Simulation summary

Within PBE+D3(BJ), VPtTe4 (C2/m) is found to have a minimum distance from Te to its nearest neighbors of 2.691 angstrom and a first-shell Te bond distance (max.) of 2.715 angstrom.

NbNa3O8 (No. 121) was studied in DFT-r2SCAN, where its enthalpy of formation equals -1.51 eV per atom.

wurtzite Si0.5Ge0.5 (+1.2% biaxial strain in the (0001) plane) was studied in DFT (LDA), where its atomic volume equals 21.0 Å3/atom.

Within PBEsol+D3(BJ), Ga3PAs2 (No. 156) is found to have an elastic Debye temperature θD of 360.2 K.

Experimentally, MnBr2 (P-3m1) has a band gap of 4.4 eV (film, 1 layer, 1.7 K, scanning tunnelling spectroscopy). manganous bromide (No. 12) (+0.8% biaxial strain in the (001) plane) was studied in HSEsol, where its calculated VBM–CBM gap equals 4.32 eV.

PtRuPd2Ge4 (No. 6) was studied in DFT-PBEsol, where its atomic volume equals 15.6 Å3/atom.

Within DFT-PBE, Ga2Ti2CeSb (No. 99) (at 0.5 GPa) is found to have a magnetic moment per atom of 0.15 μB/atom.

ZnBe3O4 (No. 121) (+1.5% biaxial strain in the (001) plane) was studied in PBE0@PBE, where its calculated VBM–CBM gap equals 7.01 eV.

InLi2Sb (No. 123) was studied in SCAN, where its density of electronic states g(E) within roughly 0.2 eV on either side of the Fermi level equals 0.275 states/eV per atom and its average electron speed at the Fermi level equals 11.05 10⁵ m/s.

As measured, unstrained AlAs (zincblende, F-43m) has a bulk modulus of 77 GPa. wurtzite aluminium arsenide (on the lattice of GaAs) was studied in PET-MAD-S 1.6+D3(BJ) (machine-learned potential), where its K0 equals 73 GPa.

Within DFT-PBEsol, Al2PdLi (No. 225) is found to have an enthalpy of formation of -0.64 eV per atom.

PaN (P63/mmc) was studied in MACE-MPA-0 (machine-learned potential), where its atomic volume equals 15.5 Å3/atom.

hcp Co (P63/mmc) (-2% biaxial strain in the (0001) plane) was studied in DFT-PBEsol (remark: doubtful), where its average electron speed at the Fermi level equals 3.474 10⁵ m/s and its E_strain equals 14.40 meV per atom.

Within DFT-PBEsol, VZrS2Se2 (No. 164) (remark: doubtful: it includes the strain energy of another functional's geometry) is found to have an enthalpy of formation of -1.03 eV per atom.

BiAuBr4 (No. 65) was studied in PET-MAD-S 1.6+D3(BJ) (machine-learned potential), where its lowest zone-center optical phonon frequency (negative if imaginary) equals -48.36 cm-1.

ordered Ga0.875Al0.125P (No. 115) was studied in DFT-PBEsol, where its calculated VBM–CBM gap equals 1.40 eV.

Within DFT-PBEsol, defect chalcopyrite mercury gallium sulfide (+1% uniaxial strain along [001]) is found to have a strain averaged over the two transverse directions of -0.383 %.

In experiments on unstrained BaTiO3 (Pm-3m), the band gap is 3.41 eV (thermal gap from high-temperature equilibrium conductivity (above 600 C), conductivity minimum vs PO2). Within DFT-PBE, cubic BaTiO3 (Pm-3m) (-1.6% biaxial strain in the (001) plane) is found to have a calculated VBM–CBM gap of 1.83 eV.

Cu3Ru2 (No. 166) was studied in DFT-PBEsol, where its a equals 2.626 angstrom, its lattice parameter c equals 31.29 angstrom, its calculated density equals 10.47 g/cm³, its mean distance to the closest neighbouring atom equals 2.534 angstrom, its minimum distance from Ru to its nearest neighbors equals 2.569 angstrom and its first-shell Ru bond distance (max.) equals 2.652 angstrom.

Experimentally, WO3 (P4/ncc) has a = 5.288, c = 7.863 Å (diffraction). Experimentally, WO3 (monoclinic, P21/c) has a density of 7.2 g/cm³. alpha-tungstia (No. 130) was studied in DFT-r2SCAN, where its calculated density equals 7.084 g/cm³, its mean distance to the closest neighbouring atom equals 1.830 angstrom, its a equals 5.243 angstrom, its lattice parameter c equals 7.907 angstrom and its min. NN distance for W equals 1.757 angstrom.

Within DFT (LDA), GaInPSb (No. 25) is found to have an atomic volume of 26.5 Å3/atom.

Within DFT-PBE, Al4Ga4N5P3 (No. 6) is found to have an atomic volume of 14.4 Å3/atom.

Within DFT-PBE, SnGe (Pm) (+3.38% shear strain between [010] and [001]) is found to have a density of electronic states g(E) within roughly 0.4 eV on either side of the Fermi level of 0.086 states/eV per atom.

VWSeTe3 (No. 156) was studied in rev-vdW-DF2, where its atomic volume equals 24.0 Å3/atom.